compound  space group  case  theory  remark  result  experiment
antifluorite dilithium telluride  -  pressure: 6 GPa  PBE  -  calculated smallest direct gap 3.828 eV  -
Ga4Al2P3As3  #8  uniaxially strained by +1% along [010]  PBEsol  -  calculated smallest direct gap 0.951 eV  -
double perovskite Cs2AgAsCl6  #225  uniaxially strained by +2.4% along [001]  LDA  -  calculated smallest direct gap 2.143 eV  -
Ga6AsSb5  #8  [001], [010] shear strain component = +1.5%  r2SCAN  doubtful: the gap is so narrow that the bands may be crossed or inverted  calculated smallest direct gap 0.104 eV  -
lithium iron(II) phosphate  #43  ↑↓↑↓ spin stacking of (001) planes  HSEsol  -  calculated smallest direct gap 3.678 eV; largest spin moment on one atom 3.694 μB  LiFePO4 (Pnma): ordered moment = 4.09 μB (for Fe)
Mg2Zn2Si4P3N5  #1  uniaxially strained by -2% along [100]  r2SCAN  -  calculated smallest direct gap 2.181 eV  -
Ga2AlAs3  #156  -  HSE03  -  calculated smallest direct gap 1.532 eV  -
zinc-blende Si0.5Ge0.5  #216  +0.75% (001) biaxial strain  PBE0@PBE  -  calculated smallest direct gap 2.997 eV  -
Pb2GaNbO6  #38  -  PBEsol  -  calculated smallest direct gap 2.075 eV  -
wurtzite MgTe  P63mc  -1% biaxial strain in the (0001) plane  PBE0@PBE  -  calculated smallest direct gap 3.838 eV  unstrained MgTe (β, wurtzite, P63mc): band gap = 3.49 eV (direct)
germanium(II) sulfide  -  freestanding sheet  HSEsol  -  calculated smallest direct gap 2.617 eV  -
ScAlN2  P-6m2  +3% shear strain between [1-100] and [0001]  GW (G₀W₀@PBE)  -  calculated smallest direct gap 2.703 eV  -
ordered CuGa0.5Al0.5O2  #164  +2.4% biaxial (0001) strain at constant perpendicular cell length  HSE06  -  calculated smallest direct gap 4.096 eV  -
3C-SiC  F-43m  +0.5% biaxial strain in the (001) plane  HSE06@PBE  -  calculated smallest direct gap 5.726 eV  unstrained SiC (cubic, F-43m): smallest direct gap = 6.0 eV (300 K)
Si2GeO6  #5  +2.4% (001) biaxial strain  PBE  -  calculated smallest direct gap 4.667 eV  -
ordered Sc0.5Ga0.5N  #12  -  PBEsol  -  calculated smallest direct gap 1.428 eV  -
Ba3ZrHf2O9  #164  -  PBE  -  calculated smallest direct gap 3.685 eV  -
ScBiAl2O6  #146  -  HSE06  -  calculated smallest direct gap 3.937 eV  -
Y2InGaO6  P-6m2  +0.5% biaxial strain in the (10-10) plane  PBEsol  -  calculated smallest direct gap 2.568 eV  -
zinc-blende boron monophosphide  -  -  PBE+D3(BJ)  -  calculated smallest direct gap 3.402 eV  BP (F-43m): smallest direct gap = 4.25 eV (film, photo- and electroreflectance)
Na2MgSiO4  C2221  on the lattice of Na2CdSiO4  HSE06@PBE  -  calculated smallest direct gap 4.902 eV  -
Lu2ScAlO6  #87  pressure: 9 GPa  r2SCAN  -  calculated smallest direct gap 4.105 eV  -
ordered W0.5Mo0.5S1.5Te0.5  #156  +1.6% (0001) biaxial strain  LDA  doubtful: the gap is so narrow that the bands may be crossed or inverted  calculated smallest direct gap 1.159 eV  -
Li8HfO6  R-3  -  HSE06@PBE  -  calculated smallest direct gap 7.436 eV  -
ordered In1.5Al0.5O3  #146  +1% (10-10) biaxial strain  PBE  -  calculated smallest direct gap 1.958 eV  -
InAl2Sb3  P3m1  -  GW (G₀W₀@LDA)  -  calculated smallest direct gap 1.066 eV  -
MgZn5O6  #156  +2% (0001) biaxial strain  PBE0@PBE  -  calculated smallest direct gap 3.409 eV  -
GaB2As3  #156  -  HSE06  -  calculated smallest direct gap 1.304 eV  -
ordered HfSn0.5Ge0.5O4  #65  +1.5% biaxial (010) strain at constant perpendicular cell length  rev-vdW-DF2  -  calculated smallest direct gap 1.686 eV  -
Sb2Se3  -  sheet  HSE06@PBE  -  calculated smallest direct gap 1.212 eV  -
CuAlTi2O6  #146  +1.2% (0001) biaxial strain  AM05  -  calculated smallest direct gap 1.043 eV  -
ordered Sn1.5Ge0.5SiN4  #6  -  PBEsol  -  calculated smallest direct gap 1.217 eV  -